When Ni$_{7}$Pt (Fm$\bar{3}$m) is calculated with EAM (force field), the volume per atom is 11.1 Å3/atom.
We ran rev-vdW-DF2 on BiO$_{3}$Sc (P4mm) and found that its volume per atom is 14.5 Å3/atom. When BiO3Sc (C2) is measured, the volume is 13.73 Å³/atom (diffraction).
We ran PBE+D3(BJ) on NbWSSe3 (P3m1) (-1% biaxial strain in the (0001) plane) and found that its volume per atom is 19.5 Å3/atom.
When cubic LaO$_{3}$Ti (Pm$\bar{3}$m) is calculated with r2SCAN, the volume per atom is 12.2 Å3/atom. Experiment gives it a volume of 12.05 Å³/atom (diffraction).
When MoO$_{6}$W (Pmm2) is calculated with PBE, the volume per atom is 14.4 Å3/atom.
We ran rev-vdW-DF2 on GeO$_{8}$Si$_{3}$ (P2/m) (-3.6% uniaxial deformation along [100]) and found that its volume per atom is 8.2 Å3/atom.
We ran optB88-vdW on BeCu4O6 (R-3m) (remark: doubtful) and found that its volume per atom is 11.5 Å3/atom.
When gray tin (Sn) is calculated with PBE, the volume per atom is 36.5 Å3/atom. Experiment gives it a volume of 34.19 Å³/atom (diffraction).
When Ge$_{2}$HfO$_{8}$Zr (P2) is calculated with PBEsol, the volume per atom is 12.2 Å3/atom.
When N$_{2}$NbTi (C2/m) (-3% isotropic strain within the (001) plane) is calculated with PBEsol, the volume per atom is 9.6 Å3/atom.
When CsF$_{6}$KPd (F$\bar{4}$3m) is calculated with PBEsol, the volume per atom is 18.2 Å3/atom.
We ran CHGNet 0.3.0 (machine-learned potential) on LiBi (P4/mmm) (at 1 GPa) and found that its volume per atom is 23.6 Å3/atom.